TaSn2 in I4/mcm was studied in r²SCAN, where its volume per atom equals 22.3 Å^3/atom. As measured, TaSn2 (Fddd) has a volume of 22.04 Å³/atom (diffraction).
Within MACE-MPA-0 (machine-learned potential), NbNi2 in Cmcm is found to have a volume per atom of 13.4 Å^3/atom.
Within MACE-MPA-0+D3(BJ) (machine-learned potential), Ga4AlP3As2 in R3m (+3% biaxial strain parallel to (10-10)) is found to have a volume per atom of 22.0 Å^3/atom.
Within bond-order (force field), CdZn2Te3 in Cc (-1.5% biaxial strain parallel to (001)) is found to have a volume per atom of 28.9 Å^3/atom.
BaSrPdAg in Amm2 (-1% biaxial strain parallel to (001)) was studied in r²SCAN, where its volume per atom equals 31.0 Å^3/atom.
Ca2In2O5 in I-42m was studied in MACE-MPA-0 (machine-learned potential), where its volume per atom equals 15.3 Å^3/atom.
Mo6AlGe in Pm-3 was studied in r²SCAN, where its volume per atom equals 15.1 Å^3/atom.
Within WC, MgLaZn2In in I-4m2 is found to have a volume per atom of 21.8 Å^3/atom.